First-principles data

[DFT-PBEsol] (11-20) delta-WN surface, t_film = 5.7 Å: electron work function = 4.6 eV; vs observed: WN (phase not stated): work function 5 eV
[DFT-PBEsol] (001) NaCl-type LaP surface, t_film = 12.1 Å: electron work function = 3.5 eV
[DFT-PBEsol] (111) cubic NiAs2 surface in #225, t_film = 10.0 Å: electron work function = 4.8 eV
[DFT-PBE] (10-10) 1T-NiTe2 surface in #164, t_film = 16.6 Å: electron work function = 4.7 eV; vs observed: NiTe2 (P-3m1): work function 4.5 eV (single crystal, (0001) face, 300 K, low-energy cutoff in two-photon photoemission)
[DFT-PBEsol] (010) orthorhombic ZrTiNiSi3 surface in #38, t_film = 5.6 Å: electron work function = 4.4 eV
[DFT (LDA)] (001) orthorhombic MnNi2Ge2 surface in #63, t_film = 14.4 Å (remark: doubtful): electron work function = 4.9 eV
[DFT-r2SCAN] (10-10) hexagonal close-packed Pb surface, t_film = 12.0 Å (remark: doubtful): electron work function = 3.8 eV; vs observed: Pb (Fm-3m): work function 4.15 eV (photoelectric)
[DFT-PBE] RuIn3 in P42/mnm, (001) surface, 7.4 Å film: electron work function = 4.1 eV
[DFT-PBEsol] (001) orthorhombic TaW2 surface in #69, t_film = 13.5 Å: electron work function = 4.9 eV
[DFT-PBEsol] AuCuSn2, (010)-oriented slab, approximately 11 Å in thickness, {0001}-oriented with respect to the parent hexagonal axes: electron work function = 4.5 eV
[DFT-HSE06] tetragonal PbSnO2 in #99, freestanding sheet, layer count 5 (remark: doubtful): electron work function = 6.0 eV
[DFT-PBE] (001) orthorhombic WPdSi surface in #62, t_film = 11.2 Å: electron work function = 4.6 eV